Formula	Space group	System	Functional	Remark	Result	experiment
vanadium selenide (VSe$_2$)	-	isolated sheet	DFT (r2SCAN)	-	theoretical energy band gap 0.00 eV	-
hafnium tin oxide (HfSnO$_4$)	Cmmm	-2.4% uniaxial strain along [001]	PET-MAD-S 1.6+D3(BJ) (machine-learned potential)	-	elastic strain energy 7.966 meV per atom; stress along the uniaxial loading direction (positive for tension) -8.671 GPa	-
Si2N2O	Cmc21	+3% biaxial strain in the (001) plane	MACE-MPA-0 (machine-learned potential)	-	atomic volume 12.8 Å^3/atom	unstrained Si2N2O (Cmc21): volume = 11.82 Å³/atom (diffraction)
Cl$_2$F$_2$K$_2$Zn	I4/mmm	-	PBE0@PBE	-	theoretical energy band gap 6.21 eV	-
GeHfO$_4$	P$\bar{4}$2$_1$m	-1.2% biaxial strain in the (001) plane	DFT (PBEsol)	without LO-TO splitting	highest phonon wavenumber at q = 0 (without LO–TO splitting) 836 cm-1	-
CHf$_5$N$_5$W	P3m1	at 8 GPa	DFT (PBE)	-	atomic volume 11.3 Å^3/atom	-
B2 InPd	-	at 9 GPa	DFT (PBEsol)	-	theoretical energy band gap 0.00 eV	InPd (B2, Pm-3m) at ambient pressure: band gap = 0 eV (a metal, no gap)
BaOPbS	R3m	-	DFT (PBE)	-	density ρ 6.503 g/cc; average nearest-neighbor distance 2.769 Å; unit-cell parameter a 4.119 Å; average distance from the Pb site to its 6 nearest neighbors 2.916 Å	-
BiSb$_3$Se$_4$Te$_2$	Pm	-1.5% biaxial strain in the (001) plane	MACE-MPA-0+D3(BJ) (machine-learned potential)	-	elastic strain energy 2.496 meV per atom; average in-plane normal stress (+ tensile, − compressive) -0.947 GPa	-
ClCsHK	P4mm	+2.4% uniaxial strain along [001]	DFT (PBEsol)	-	mean transverse normal strain -0.449 %	-
SnSSe	P2/m	-	PBE+D3(BJ)	doubtful	atomic volume 24.1 Å^3/atom	-
α-LiAlO2	R-3m	+1% biaxial strain in the (11-20) plane	DFT-LDA	-	elastic strain energy 1.526 meV per atom; average in-plane normal stress (+ tensile, − compressive) 3.605 GPa	-
magnesium zinc oxide (Mg$_2$ZnO$_3$)	C2/m	-	rigid-ion Morse (force field)	-	atomic volume 9.4 Å^3/atom	-
intermetallic Ni$_2$Cu$_3$	R$\bar{3}$m	+3% uniaxial strain along [0001]	DFT (PBEsol)	-	unit-cell parameter a 2.464 Å; lattice constant c 31.46 Å; density ρ 9.275 g/cc; average nearest-neighbor distance 2.464 Å; shortest Cu–neighbor distance in the first coordination shell 2.464 Å; longest Cu bond length in the first coordination shell 2.574 Å	-
barium lead titanium oxide (BaPbTi$_2$O$_6$)	P4/mmm	-	DFT (PBE)	-	theoretical smallest valence-to-conduction band gap at the same k-point 1.925 eV	-
strontium bismuth niobium oxide (Sr$_2$BiNbO$_6$)	P4/mmm	-	DFT-LDA	doubtful: it includes the strain energy of another functional's geometry	formation enthalpy -2.71 eV atom⁻¹	-
GeSiTi	F222	-2% uniaxial strain along [001]	DFT (PBE)	-	longest Ti bond length in the first coordination shell 2.862 Å; mean transverse normal strain 0.401 %	-
La2CoTiO6	Fm-3m	-	DFT (PBE)	not the ground state	highest spin moment of any atom 2.460 μ_B	La2CoTiO6 (P21/c): ordered moment = 2.88 μB (for Co, 1.5 K, neutron powder diffraction)
intermetallic LiMg$_2$	P$\bar{3}$m1	+2.25% uniaxial strain along [11-20], other dimensions held	PBE+D3(BJ)	-	theoretical energy band gap 0.00 eV	-
GeO$_6$Se$_2$	P2$_1$/c	-	DFT (PBE)	-	density ρ 4.316 g/cc; average nearest-neighbor distance 1.751 Å; unit-cell parameter a 4.744 Å; b 8.250 Å; lattice constant c 7.051 Å; conventional unit-cell parameter β 114.4 degrees	density = 4.336 g/cm³ (α, monoclinic, single crystal, X-ray density from lattice parameters)
GaAlN2	P3m1	+1% biaxial strain in the (0001) plane	HSE06@PBE	-	theoretical energy band gap 4.03 eV	-
CdPb$_3$SeTe$_3$	Amm2	-	PET-MAD-S 1.6 (machine-learned potential)	-	wavenumber of the lowest-lying optical phonon at the Brillouin zone centre (negative if imaginary) 27.70 cm-1	-
NiBi2SnO6	R3	-	DFT (r2SCAN)	-	magnetic moment 0.20 Bohr magnetons per atom	-
Li$_3$SSbTe$_3$	R3m	-	DFT (PBEsol)	-	atomic volume 33.0 Å^3/atom	-
intermetallic Co$_5$Ni	P2/m	+1.5% biaxial strain in the (001) plane, other dimensions held	WC	-	density of electronic states g(E) within roughly 0.2 eV on either side of the Fermi level 1.118 states/eV per atom; near-E$_F$ spin polarization -72.70 %; highest spin moment of any atom 1.725 μ_B	-
MgTe	Fm-3m	+1% uniaxial strain along [111]	r²SCAN+D3(BJ)+SOC	-	elastic strain energy 0.685 meV per atom; stress along the uniaxial loading direction (positive for tension) 0.854 GPa	-
europium iridium arsenide (Eu$_4$Ir$_7$As$_6$)	Im$\bar{3}$m	-	PBE+U	-	magnetic moment 1.62 Bohr magnetons per atom	-
SSeZn$_2$	P3m1	+1.5% uniaxial strain along [11-20]	HSE06@PBE	-	theoretical smallest valence-to-conduction band gap at the same k-point 2.334 eV	-
BaO$_6$PbSrZr	Pmmm	-	SCAN	doubtful: it includes the strain energy of another functional's geometry	formation enthalpy -2.77 eV atom⁻¹	-
barium tantalum titanium oxide (Ba$_2$TaTiO$_6$)	P4/mmm	-	rSCAN	-	density of electronic states g(E) within roughly 0.2 eV on either side of the Fermi level 0.231 states/eV per atom	-
AlB$_5$N$_6$	P3m1	-	PBE+D3(BJ)	-	unit-cell parameter a 2.553 Å; lattice constant c 22.00 Å; density ρ 2.208 g/cc; average nearest-neighbor distance 1.522 Å	-
AlBiFe2O6	C2/m	-	DFT (r2SCAN)	not the ground state	highest spin moment of any atom 2.541 μ_B	-